Within DFT (PBE), Sc2TiNi3Si3 (Amm2) is found to have an atomic volume of 14.3 Å3/atom.
RbAgCu2I4 (No. 3) was studied in r2SCAN+rVV10, where its atomic volume equals 34.9 Å3/atom.
YCu4Au (No. 216) was studied in r2SCAN meta-GGA, where its atomic volume equals 14.7 Å3/atom.
Li2Lu2FeO5 (No. 11) was studied in r2SCAN+U, where its atomic volume equals 11.2 Å3/atom.
Within r2SCAN meta-GGA, YAuSi (No. 187) is found to have an atomic volume of 20.8 Å3/atom. Experiment gives YAuSi (P63mc) a volume of 20.03 Å³/atom (diffraction).
Within DFT (PBE), cobaltite (CoAsS) is found to have an atomic volume of 14.5 Å3/atom. When it is measured, the volume is 14.51 Å³/atom (diffraction).
Within DFT (PBE), La3Eu4Rh4Te5 (No. 166) is found to have an atomic volume of 29.7 Å3/atom.
Be3As2 (No. 194) was studied in r2SCAN+rVV10, where its atomic volume equals 15.2 Å3/atom.
chalcopyrite AgGaSe2 was studied in r2SCAN meta-GGA, where its atomic volume equals 24.9 Å3/atom. Experimentally, it has a volume of 24.42 Å³/atom (diffraction).
TlAuS2 (No. 14) was studied in r2SCAN+rVV10, where its atomic volume equals 24.4 Å3/atom.
Within DFT (PBE), SmCoO3 (Pnma) is found to have an atomic volume of 10.9 Å3/atom. When it is measured, the volume is 10.59 Å³/atom (diffraction).
Within r2SCAN meta-GGA, AlVO4 (No. 109) is found to have an atomic volume of 9.3 Å3/atom.